{"compound": "Rb2NiF6", "space_group": "Fm-3m", "method": "PBEsol", "atomic volume [Å³ per atom]": 16, "lab value": "volume = 16.83 Å³/atom (diffraction)"}